Calculated properties

Formula	Space group	Case	Theory	Remark	V/N [Å³/atom]	experiment
Sn3Ge5	#115	biaxially strained by -1.5% in the (110) plane	HSE06	-	26.8	-
CsO3 (caesium ozonide)	#4	-	PBEsol	doubtful: it relaxed to a cell whose proportions differ from the given one's by over 8%	19.8	-
Li2AgAl	#216	-	PET-OMat-S (machine-learned potential)	-	15.7	volume = 16.00 Å³/atom (diffraction)
Ga3AlP4	#121	-	PBEsol	-	20.2	-
MoPd8	#139	-	PBEsol	-	14.5	-
Ti3RuCd2	#123	-	MACE-MPA-0 (machine-learned potential)	doubtful: it relaxed to a cell whose proportions differ from the given one's by over 8%	17.5	-
CaZrSi2O7	C2	-	SevenNet-0+D3(BJ) (machine-learned potential)	-	12.6	volume = 12.38 Å³/atom (diffraction)
Ta3AlC2	P63/mmc	+1% uniaxial strain along [1-100]	HSE06	-	13.2	unstrained Ta3AlC2 (P63/mmc): volume = 13.18 Å³/atom (293 K, diffraction)
Cu3O	#162	at a pressure of 12 GPa	HSE06	-	10.2	-
MgPtZn	#6	-	HSE06	-	15.5	-
Sc3Ti3Ru2Al4	I4/mmm	-	PBEsol	-	16.4	-
NbRu2RhAl2	#10	-	MS-PBEl	-	14.2	-
NbTiMo2	Imm2	-	r2SCAN	-	16.3	-
Ru2NiAl2	#107	-	BEEF-vdW	-	13.2	-
BaSr3H4N4	#44	-	SCAN	-	15.8	-
cubic perovskite strontium metasilicate	-	at a pressure of 10 GPa	BLYP	-	9.9	SrSiO3 (C2/c) at ambient pressure: volume = 14.87 Å³/atom (293 K, diffraction)